DFT results

ordered Sn0.5Ge0.5 [No. 216] was studied in DFT-PBEsol (remark: without LO-TO splitting), where its highest zone-center phonon frequency equals 229 cm⁻¹.
InSc2N3 [No. 139] (-0.75% [001] uniaxial strain) was studied in SevenNet-0 (machine-learned potential) (remark: without LO-TO splitting), where its highest zone-center phonon frequency equals 528 cm⁻¹.
Cu3Al2YO6 [No. 12] was studied in MACE-MPA-0+D3(BJ) (machine-learned potential) (remark: without LO-TO splitting), where its highest zone-center phonon frequency equals 733 cm⁻¹.
AlScO3 [No. 161] (-1.5% (0001) biaxial strain) was studied in DFT-PBEsol (remark: without LO-TO splitting), where its highest zone-center phonon frequency equals 719 cm⁻¹.
ordered CaZr0.5Ti0.5O3 [No. 123] was studied in rigid-ion Morse (force field) (remark: without LO-TO splitting), where its highest zone-center phonon frequency equals 1045 cm⁻¹.
Ba2ZrSnO6 [P4/mmm] (+1.5% uniaxial strain along [001]) was studied in DFT-PBEsol (remark: without LO-TO splitting), where its highest zone-center phonon frequency equals 667 cm⁻¹.
YGaAlN3 [P3m1] (on the lattice of InGaAlN3) was studied in DFT-PBEsol (remark: without LO-TO splitting), where its highest zone-center phonon frequency equals 809 cm⁻¹.
Within PET-OMAD-S (machine-learned potential), LiCs2SbI6 [No. 225] (under an applied pressure of 3 GPa) (remark: without LO-TO splitting) is found to have a highest zone-center phonon frequency of 290 cm⁻¹.
YTiAl2O6 [I-42m] was studied in SevenNet-l3i5 (machine-learned potential) (remark: without LO-TO splitting), where its highest zone-center phonon frequency equals 787 cm⁻¹.
D019 GaTi3 [No. 194] (+1.5% (0001) biaxial strain) was studied in DFT-r2SCAN (remark: without LO-TO splitting), where its highest zone-center phonon frequency equals 284 cm⁻¹.
Within DFT-r2SCAN, Al2S3 [No. 148] (remark: without LO-TO splitting) is found to have a highest zone-center phonon frequency of 456 cm⁻¹.
In the lab, unstrained MoSi2 (I4/mmm) shows a highest zone-centre phonon of 440 cm⁻¹ (Raman scattering). Within PET-MAD-S 1.6 (machine-learned potential), α-MoSi2 [No. 139] (+2.4% [001] uniaxial strain, lateral dimensions fixed) (remark: without LO-TO splitting) is found to have a highest zone-center phonon frequency of 385 cm⁻¹.
As measured, HfO2 (P21/c) has a highest zone-centre phonon of 773 cm⁻¹ (Raman scattering). HfO2 [P42/nmc] was studied in DFT-PBE (remark: without LO-TO splitting), where its highest zone-center phonon frequency equals 657 cm⁻¹.
Within PET-OMat-S (machine-learned potential), NaKNiF4 [I4mm] (remark: without LO-TO splitting) is found to have a highest zone-center phonon frequency of 459 cm⁻¹.
Within DFT-PBE, ordered Sc0.6In0.4N [No. 166] (+1.5% (0001) biaxial strain) (remark: without LO-TO splitting) is found to have a highest zone-center phonon frequency of 585 cm⁻¹.
ordered HgHf0.5Zr0.5Si [No. 164] was studied in SevenNet-l3i5 (machine-learned potential) (remark: doubtful: it relaxed to a cell whose proportions differ from the given one's by over 8%; without LO-TO splitting), where its highest zone-center phonon frequency equals 241 cm⁻¹.